Task: estimate the HSE06 hybrid DFT result for ScRu₂Ga (space group No. 225).
Answer: calculated VBM–CBM gap 0.00 eV

Task: estimate the r2SCAN meta-GGA result for marcasite iron ditelluride (space group No. 58) (at 3 GPa).
Answer: V/N 20.5 A^3/atom
As measured, FeTe2 (Pnnm) at ambient pressure has a volume of 21.44 Å³/atom (diffraction).

Q: What does r2SCAN+rVV10 give for Nb₂Ni (space group No. 69)?
A: The average DOS within approximately ±0.2 eV of the Fermi level is 0.781 states/eV per atom and the mean Fermi velocity ⟨vF⟩ is 4.704 10⁵ m/s.

Q: What does rigid-ion Morse (force field) give for Sr3Ti2ZrO9 (space group P-3m1)?
A: The V/N is 12.8 A^3/atom.